Simulation summary

When tetragonal Mn₄Ni₅ (space group I4/mmm) (+3% (001) biaxial strain) is calculated with r²SCAN (remark: not the ground state), the magnetic moment per atom is 2.0 μB per atom.
When trigonal BaTaCoO₆ (space group P312) (ferromagnetic alignment) is calculated with HSE, the magnetic moment per atom is 0.2 μB per atom.
When Sc2Te3 (space group Fddd) (at 1 GPa) is calculated with HSE, the lattice constant a is 8.226 angstrom, the b lattice parameter is 11.62 angstrom, the lattice parameter c is 24.59 angstrom, the density is 5.343 g/cm³, the average nearest-neighbour interatomic distance is 2.894 angstrom and the shortest center-to-vertex distance in the Sc coordination polyhedron is 2.890 angstrom. Experimentally, Sc2Te3 (Fddd) has a = 8.222, b = 11.629, c = 24.608 Å (298 K, diffraction, on the paper's own axes). Experimentally, Sc2Te3 (Sc2Te3 type, rhombohedral, R-3m) at ambient pressure has a density of 5.26 g/cm³ (298 K).
When ZrS2 (space group P63mc) (+1% biaxial strain in the (0001) plane, other dimensions held) is calculated with LDA (remark: doubtful: differences from other cells or methods may come from unequal k-meshes, smearings or other settings), the effective mass of electrons is 0.76 m0.
We ran HLE16 on monoclinic C₁₂H₁₄N₄O₂ (space group P2₁/c) (1.5 GPa) (remark: doubtful) and found that its effective mass of electrons is 3.90 m0.
When triclinic C₁₀H₇N₃ (space group P1̄) (+2.4% (010) biaxial strain) is calculated with r2SCAN+D3(BJ), the cell volume per atom is 10 A^3/atom. When unstrained C10H7N3 (P-1) is measured, the volume is 10.56 Å³/atom (293 K, diffraction).
We ran PET-OMat-S (machine-learned potential) on rhombohedral NdMgPO (space group R3̄m) (-0.8% (112̄0) biaxial strain) and found that its cell volume per atom is 19 A^3/atom.
We ran GGA-PBEsol on Ti6CuRhPt4 (space group Cmmm) (remark: doubtful: it relaxed to a cell whose proportions differ from the given one's by over 8%) and found that its density of states within about 0.4 eV of the Fermi energy is 1.027 states/eV per atom and its ΔE vs. I4/mmm order is -0.019 meV/atom.